Ta3Nb2C5 (space group Immm), +2.25% biaxial strain in the (010) plane | GGA-PBEsol | volume per atom 11 Å³/atom
tetragonal HfTaGe (space group P4/nmm, no. 129) | PET-OMat-S (machine-learned potential) | volume per atom 18 Å³/atom
HfFeH (space group Pmma) | SevenNet-l3i5 (machine-learned potential) | volume per atom 11 Å³/atom
tetragonal Mg2AgAlTe4 (space group I-42m, no. 121), ε_biax = -0.5% in the (100) plane | BEEF-vdW | volume per atom 33 Å³/atom
hexagonal Y3CoAl3Si2 (space group P-62m, no. 189) | GGA-PBEsol | volume per atom 18 Å³/atom
hexagonal SrPdAs (space group P-6m2, no. 187) | GGA-PBEsol | volume per atom 23 Å³/atom
hcp ruthenium (space group P6_3/mmc, no. 194) | r2SCAN+rVV10 | volume per atom 13 Å³/atom; vs experimental value: volume 13.57 Å³/atom (diffraction)
triclinic In4ZrTe4 (space group P-1, no. 2), uniaxial strain ∥ [001]: +2% | N12 | volume per atom 31 Å³/atom
tetragonal Sr2AgBi (space group P4/mmm, no. 123), input structure: variant 2 in space group P4/mmm | GGA-PBEsol | volume per atom 31 Å³/atom
tetragonal TaV2Ge2 (space group P4/mbm, no. 127), uniaxial strain ∥ [100]: +2% | optPBE-vdW | volume per atom 15 Å³/atom
hexagonal ScGaO3 (space group P6_3/mmc, no. 194) | r2SCAN meta-GGA | volume per atom 12 Å³/atom
rhombohedral Li2TeBr6 (space group R-3, no. 148) | MACE-MPA-0+D3(BJ) (machine-learned potential) | volume per atom 27 Å³/atom
L10 AuCu (space group P4/mmm) | WC | volume per atom 14 Å³/atom; vs experimental value: volume 14.39 Å³/atom (diffraction)
orthorhombic MgPb2ZnTe4 (space group Pmm2, no. 25) | PET-OMAD-S (machine-learned potential) | volume per atom 38 Å³/atom
trigonal SnCl2 (stannous chloride) (space group P-3m1, no. 164) | rev-vdW-DF2 | volume per atom 30 Å³/atom; vs experimental value: SnCl2 (Pnma): volume 26.49 Å³/atom (diffraction)
tetragonal PdAu6Sn (space group I4/mmm, no. 139) | PET-OMat-S (machine-learned potential) | volume per atom 18 Å³/atom
tetragonal Ru4CuPt3Al8 (space group I4/mmm, no. 139) | r2SCAN meta-GGA | volume per atom 13 Å³/atom
trigonal PbNb2S6 (space group P-31m, no. 162) | HSE06 hybrid DFT | volume per atom 24 Å³/atom
tetragonal CoIr2Pd2 (space group I4/mmm, no. 139) | r2SCAN meta-GGA | volume per atom 14 Å³/atom
orthorhombic Mg2TiO4 (magnesium orthotitanate) (space group Imma, no. 74), at a pressure of 12 GPa | MACE-MPA-0 (machine-learned potential) | volume per atom 10 Å³/atom
orthorhombic V11Co (space group Immm, no. 71) | HSE06 hybrid DFT | volume per atom 13 Å³/atom
trigonal Zr3TiC2Pb2 (space group P3m1, no. 156) | PET-MAD-S 1.6 (machine-learned potential) | volume per atom 18 Å³/atom
Ag3ClI2 (space group Imm2) | HSE06 hybrid DFT | volume per atom 33 Å³/atom
cubic HfMnIr2 (space group Fm-3m, no. 225) | HSE03 | volume per atom 16 Å³/atom